Simulation summary

Within DFT (PBEsol), Co3Pd2 [P4/mmm, No. 123] is found to have an atomic volume of 12.3 Å^3/atom.
In experiments on unstrained GeO2 (P3221), the volume is 13.53 Å³/atom (diffraction). Within PET-MAD-S 1.6 (machine-learned potential), quartz-type GeO2 (+0.75% uniaxial deformation along [1-100]) is found to have an atomic volume of 13.7 Å^3/atom.